rev-vdW-DF2 gives hexagonal VC (P6_3/mmc) an electronic DOS in a window of about ±0.2 eV centered on the Fermi energy of 0.681 states/eV per atom and an avg. Fermi velocity v_F of 3.679 10⁵ m/s.
PBEsol predicts that ScInN2 (P3m1) (+0.75% biaxial strain in the (0001) plane) has a (0001) out-of-plane strain of -1.059 %.
r2SCAN+D4 gives orthorhombic SiS2 (Ibam) a static dielectric constant ε_0 of 5.0.
PET-OMat-S (machine-learned potential) gives triclinic LiCuMn2O4 (P-1) (remark: without LO-TO splitting) a highest optical phonon frequency at Γ of 730 cm-1.
r²SCAN predicts that rock-salt CaTe (Fm-3m) (-1% uniaxial strain along [001]) (remark: without LO-TO splitting) has a highest optical phonon frequency at Γ of 173 cm-1.
WC gives rhombohedral ordered Sn0.1Si0.9 (R3m) a calculated E_gap of 0.00 eV.
RPBE gives trigonal Ge3Si2C (P3m1) (biaxially strained by -1% in the (11-20) plane) an electronic DOS in a window of about ±0.2 eV centered on the Fermi energy of 0.068 states/eV per atom.
In the lab, unstrained AuBr (P42/ncm) shows a volume of 28.02 Å³/atom (diffraction). PBE+D3 gives AuBr (P42/ncm) (+1.2% biaxial strain in the (001) plane) an atomic volume of 26.4 A^3/atom.
PBE gives KSn2Br5 (I4/mcm) (remark: doubtful) an electron band mass of 0.42 mₑ.
In the lab, InSb0.5As0.5 (alloy, zinc blende, F-43m) shows a band gap of 0.11 eV (film, 5 K, magneto-infrared transmission). r²SCAN gives tetragonal ordered InSb0.5As0.5 (P-4m2) (P-4m2 ordering, 33% unlike pairs) a calculated E_gap of 0.00 eV.
PW91 gives triclinic Ge2Sb2Te5 (P1) (P1 ordering, 50% unlike pairs) (remark: doubtful: it includes the strain energy of another functional's geometry) an E − E(Cm ordering) of -3.269 meV/atom.
SevenNet-l3i5+D3(BJ) (machine-learned potential) gives monoclinic SnPtS4 (P2/m) an atomic volume of 20.0 A^3/atom.